First-principles data

When Bi2FO4Y [P4/mmm, #123] is calculated with DFT-PBEsol, the me* is 0.25 mₑ. Experimentally, InP (F-43m) has an electron mass of 0.077 m_e (at Γ). When zinc-blende indium monophosphide [F-43m, #216] is calculated with LAK, the me* is 0.10 mₑ. As measured, unstrained SiC (F-43m) has a volume of 10.35 Å³/atom (diffraction). We ran DFT-PBEsol on zinc-blende carborundum (-1.2% uniaxial strain along [110]) and found that its atomic volume is 10.3 Å³ per atom. When cuprostibite (dicopper antimonide) is calculated with DFT-PBEsol, the second-order elastic constant C33 is 191.7 GPa, the second-order elastic constant C44 is 43.41 GPa, the Poisson's ratio (Hill) is 0.327, the polycrystalline longitudinal elastic wave velocity vl is 4.380 km s⁻¹, the transverse elastic wave velocity in the polycrystal is 2.224 km s⁻¹ and the θD from the mean sound velocity is 295.7 K.